Q: What does DFT-PBE give for Ti5ZrN6 (space group P-3m1)?
A: The density is 5.727 g cm⁻³, the average nearest-neighbor distance ⟨d_NN⟩ is 2.144 Å, the a is 3.047 Å, the unit cell dimension c is 14.95 Å and the mean Ti-site bond distance (CN = 6) is 2.137 Å.

Task: estimate the DFT-PBEsol result for rhombohedral Na3Fe3PdO8 (space group R-3m) (remark: not the ground state; doubtful: the cells may be in different spin or electronic states, so their differences needn't come from the stated change).
Answer: density 4.625 g cm⁻³, average nearest-neighbor distance ⟨d_NN⟩ 2.090 Å, a 6.004 Å, unit cell dimension c 16.25 Å and mean Pd-site bond distance (CN = 6) 2.007 Å

Q: What does DFT-PBE give for A15 triniobium aluminide (space group Pm-3n) (remark: doubtful: the average over energy may be far from the value at the Fermi level itself, and can even change the other way)?
A: The density of states within about 0.2 eV of the Fermi energy is 1.592 states/eV per atom.

Q: What does DFT-PBE give for orthorhombic In4PAs3 (space group Amm2)?
A: The formation energy is -0.23 eV/atom.

Q: What does PBE+D3(BJ) give for orthorhombic Al4AsSb3 (space group Amm2) (remark: without LO-TO splitting)?
A: The highest-frequency Γ mode without LO–TO splitting is 354 cm-1.

Task: estimate the DFT (r2SCAN) result for Rb2InCuCl6 (space group Fm-3m) (-2.4% biaxial strain in the (001) plane) (remark: doubtful: the gap is so narrow that the bands may be crossed or inverted).
Answer: calculated smallest direct gap 0.032 eV

Task: estimate the DFT (r2SCAN) result for orthorhombic In3GaP4 (space group Pmm2).
Answer: calculated smallest direct gap 1.254 eV
Experimentally, In0.75Ga0.25P (P63mc) has a band gap of 1.6 eV (nanostructure, 10 K, photoluminescence assigned to band-to-band emission).

Task: estimate the PET-OMat-S (machine-learned potential) result for tetragonal FeCoPtNi5 (space group P4/mmm).
Answer: G_H 91.91 GPa, modulus of elasticity (Hill average) 235.9 GPa, single-crystal elastic constant C11 256.4 GPa, single-crystal elastic constant C12 146.0 GPa, single-crystal elastic constant C13 142.8 GPa and single-crystal elastic constant C33 255.7 GPa

Task: estimate the SevenNet-0 (machine-learned potential) result for trigonal TiWNb2Co8 (space group P3m1).
Answer: G_H 49.60 GPa, modulus of elasticity (Hill average) 138.1 GPa, single-crystal elastic constant C11 302.6 GPa, single-crystal elastic constant C12 178.5 GPa, single-crystal elastic constant C13 165.0 GPa and single-crystal elastic constant C33 295.5 GPa

Q: What does DFT-PBEsol give for cubic FeCo2Si (space group Fm-3m)?
A: The formation energy is -0.40 eV/atom.
When it is measured, the formation enthalpy is -0.398 eV/atom (powder, 298 K, high-temperature direct synthesis calorimetry).

Q: What does PET-MAD-S 1.6 (machine-learned potential) give for cubic cesium hexafluorogermanate (space group Fm-3m)?
A: The longitudinal wave speed c_L in a polycrystal is 2.743 km s⁻¹, the polycrystalline shear wave velocity is 1.517 km s⁻¹ and the Debye temperature from elastic constants is 185.1 K.

Q: What does PET-OMat-S (machine-learned potential) give for trigonal CdGeNAs (space group P3m1)?
A: The formation energy is 0.12 eV/atom.